{"compound": "Mn (manganese)", "space_group": "Im3̄m, cubic", "method": "PBE", "remark": "not the ground state", "elastic stiffness coefficient c12 [GPa]": 242.5, "elastic stiffness coefficient c44 [GPa]": 141.6, "maximum local spin moment [μB]": 0.789, "ν (Hill average)": 0.394, "experimental value": "Mn (I-43m): ordered moment 0.2 μB (for Mn); Mn (α, complex cubic, I-43m): Poisson's ratio 0.24"}